compound	space group	system	functional	remark	result	measured
SrPdO3	C2/m	+2% equibiaxial strain in (010)	PBEsol	-	min. optical phonon freq. at Γ (imag. as negative) 34.98 cm^-1; average high-frequency dielectric constant 5.957; n∞ (orientational average) 2.441	-
LuFCl2	C2/c	-	r2SCAN	-	mean Lu–neighbor distance (2 nearest neighbors) 2.126 Å	-
In3As2Sb	Cmc21	-	HSE06	-	calculated band gap Eg 0.18 eV	-
Ra3SrCa2Se3Te3	Cm	-	PET-MAD-S 1.6 (machine-learned potential)	-	E_f -2.05 eV per atom	-
TaNb2Sb3	Imm2	at 3 GPa	HSEsol	-	atomic volume 20.0 Å^3/atom	-
BeCdGe2As4	I-4	-1% axial strain in the [001] direction	PBEsol	-	energy relative to the unstrained structure 0.490 meV atom⁻¹; uniaxial stress (+ tensile, − compressive) -0.701 GPa	-
TaPt6Sn	P4/mmm	-	WC	doubtful: it includes the strain energy of another functional's geometry	E_f -0.55 eV per atom	-
NbIrCuAl	F-43m	-	HSE06	-	calculated direct band gap 1.561 eV; GH 52.01 GPa; modulus of elasticity (Hill average) 144.4 GPa; elastic constant C11 240.0 GPa; elastic constant C12 204.0 GPa; elastic constant C44 102.2 GPa	-
aluminium orthovanadate	F-43m	-	PBEsol	-	VRH Poisson's ratio 0.394; polycrystalline longitudinal elastic wave velocity vl 8.376 km/s; S-wave velocity of the polycrystalline material 3.507 km/s; Debye temperature ΘD from the average sound velocity 427.2 K	-
Na2AcScSe4	P2/m	-	DD-RSH-CAM	-	calculated band gap Eg 3.07 eV	-
SrPb2O2I2	C2/m	+1% equibiaxial strain in (001)	EV93	-	calculated direct band gap 2.895 eV	-
Föppl-structure dilithium peroxide	-	+0.8% equibiaxial strain in (0001)	PBEsol	-	energy relative to the unstrained structure 0.397 meV atom⁻¹; direction-averaged in-plane stress σip (positive for tension) 1.783 GPa	-
WMo3	Cmmm	-	PBEsol	-	average DOS within approximately ±0.2 eV of the Fermi level 0.596 states/eV per atom; average vF 7.155 10⁵ m/s; free-carrier plasma energy averaged over all directions 8.263 eV; direction-averaged ρλ 6.517 10⁻¹⁶ Ω m²	-
Sn2Pb3Se6	C2	-	r2SCAN	-	theoretical density 6.643 g/cm3; ⟨dNN⟩ 2.803 Å; length of lattice vector a 7.718 Å; b-axis lattice constant 12.35 Å; c-axis length 7.350 Å; conventional unit cell angle β 108.0 °	-
Sr2CdAu	Amm2	lattice parameters set to Sr2MgAu values	HSE06	-	calculated band gap Eg 0.00 eV	-
RbIn2TlSe4	P-6m2	+1% biaxial strain in the (10-10) plane	r2SCAN	-	calculated band gap Eg 1.09 eV	-
AlPTeSe3	P1	-	r²SCAN+D3(BJ)	-	εs 9.3	-
CsAgHgSe2	I-4m2	-	PBEsol	doubtful: the gap is so narrow that the bands may be inverted	effective mass of electrons 0.07 m₀	-
Cd3HgZn2TeSe5	Cm	-	PBEsol	-	GH 18.19 GPa; modulus of elasticity (Hill average) 48.98 GPa; largest normal-mode wavenumber at the simulation cell's Brillouin-zone center 208.3 cm^-1; formation energy referenced to the Cm phases of Cd3HgZn2Te6 and Cd3HgZn2Se6 7.205 meV atom⁻¹; VRH Poisson's ratio 0.346; polycrystalline longitudinal elastic wave velocity vl 3.569 km/s	-
Ni2AgAu	P2/m	-	SevenNet-0 (machine-learned potential)	-	E_f 0.20 eV per atom	-
α-mercury(II) sulfide	-	+0.75% axial strain in the [0001] direction	GW (G0W0@HSE06)	-	calculated band gap Eg 2.64 eV	unstrained HgS (P3221): band gap 2.0 eV
TiTa2Mo6	P-31m	-	PBEsol	-	elastic constant C44 105.9 GPa; VRH Poisson's ratio 0.333; polycrystalline longitudinal elastic wave velocity vl 5.633 km/s; S-wave velocity of the polycrystalline material 2.819 km/s; Debye temperature ΘD from the average sound velocity 375.4 K	-
GaAlN2	P-4m2	-	LDA	-	calculated band gap Eg 2.93 eV	-
MgAl2S4	P-42m	-	r2SCAN	-	largest normal-mode wavenumber at the simulation cell's Brillouin-zone center 491.2 cm^-1	-